| crystal | space group | theory | result | lab value |
|---|---|---|---|---|
| monoclinic K$_{2}$FeGe$_{3}$Se$_{8}$ | P2$_{1}$ | r2SCANh | net magnetic moment μ 0.0 Bohr magnetons per atom | - |
| CoGa3 | P42/mnm | r2SCAN+rVV10 | a-axis lattice constant 6.162 Å; c-axis lattice parameter 6.368 Å | a = 6.237, c = 6.435 Å (diffraction) |